DFT results

LAK predicts that CaB₂O₄ (calcium metaborate) (#66) has a volume per atom of 9.7 Å3/atom. In experiments on CaB2O4 (Pccn), the volume is 10.35 Å³/atom (diffraction).